Computed values

Pt1 Sn1 U1 in P-62m, +1.5% [1-100] uniaxial strain
functional: PET-OMat-S (machine-learned potential)
mean atomic volume: 22.3 Å3/atom
experiment: unstrained Pt1 Sn1 U1 (F-43m): volume = 24.14 Å³/atom (diffraction)

Ge1 Mn1 Se4 in P2/m, ↑↓↑↓ spin stacking of (001) planes
functional: HSE06 hybrid DFT
largest atomic spin magnetic moment: 3.561 Bohr magnetons

In2Se3S2 in Cm
functional: r²SCAN+D3(BJ)
theoretical minimum direct band gap: 1.325 eV

HfZr3SnO10 in R3m
functional: r2SCAN meta-GGA
crystal density: 7.412 g/cm3
average nearest-neighbor distance ⟨d_NN⟩: 2.192 Å
cell parameter a: 3.575 Å
lattice parameter c: 44.38 Å
average distance from the Sn site to its 8 nearest neighbors: 2.200 Å

Al4 Co2 Cu1 in I4/mmm
functional: r2SCAN meta-GGA
cell parameter a: 2.758 Å
lattice parameter c: 24.42 Å
crystal density: 5.173 g/cm3
average nearest-neighbor distance ⟨d_NN⟩: 2.507 Å

Ca2V3O8 in C2/m, -0.75% biaxial strain in the (001) plane
functional: HISS
largest atomic spin magnetic moment: 0.852 Bohr magnetons

Hf2 Mn1 Rh1 in P4/mmm
functional: r2SCAN meta-GGA
elastic modulus C33: 348.5 GPa
elastic modulus C44: 71.39 GPa
ν_VRH: 0.303
polycrystalline longitudinal sound velocity: 4.799 km s⁻¹
polycrystalline transverse sound velocity: 2.550 km s⁻¹
Debye temperature from elastic constants: 335.3 K

C11H20N2O3 in P1, under 4 GPa pressure
functional: r²SCAN+D4
mean atomic volume: 6.9 Å3/atom
experiment: C11H20N2O3 (P1) at ambient pressure: volume = 8.64 Å³/atom (298 K, diffraction)

O3 S1 in P21/c, +2% [001] uniaxial strain
functional: SevenNet-0+D3(BJ) (machine-learned potential)
mean atomic volume: 13.7 Å3/atom
experiment: unstrained O3 S1 (P21/c): volume = 13.78 Å³/atom (diffraction)

Cr1 Si2 in Fddd
functional: DFT-LDA
mean atomic volume: 11.4 Å3/atom
experiment: Cr1 Si2 (P6422): volume = 12.02 Å³/atom (diffraction)

Co4 Ir2 Mo1 Nb1 in Cmmm
functional: DFT (PBEsol)
crystal density: 13.52 g/cm3
average nearest-neighbor distance ⟨d_NN⟩: 2.573 Å
cell parameter a: 7.277 Å
cell parameter along the b axis: 7.394 Å
lattice parameter c: 3.694 Å
average distance from the Nb site to its 12 nearest neighbors: 2.612 Å

MnIrO4 in P2/m
functional: DFT-LDA
theoretical bandgap energy: 0.00 eV

As3 Pb2 Sb3 Sn1 Zn3 in Cm
functional: SG4
mean atomic volume: 28.2 Å3/atom

Sr4ZnCdPb4O2S12 in P-4
functional: HSE12s
remark: without LO-TO splitting
highest phonon wavenumber at q = 0 (without LO–TO splitting): 562 cm⁻¹

In1 Ni3 in P63/mmc, -2.4% [0001] uniaxial strain
functional: PET-OMat-S (machine-learned potential)
mean atomic volume: 12.9 Å3/atom

In1 S2 Sc1 in P63/mmc, under biaxial strain of +1% in the (10-10) plane
functional: r2SCAN meta-GGA
mean atomic volume: 22.8 Å3/atom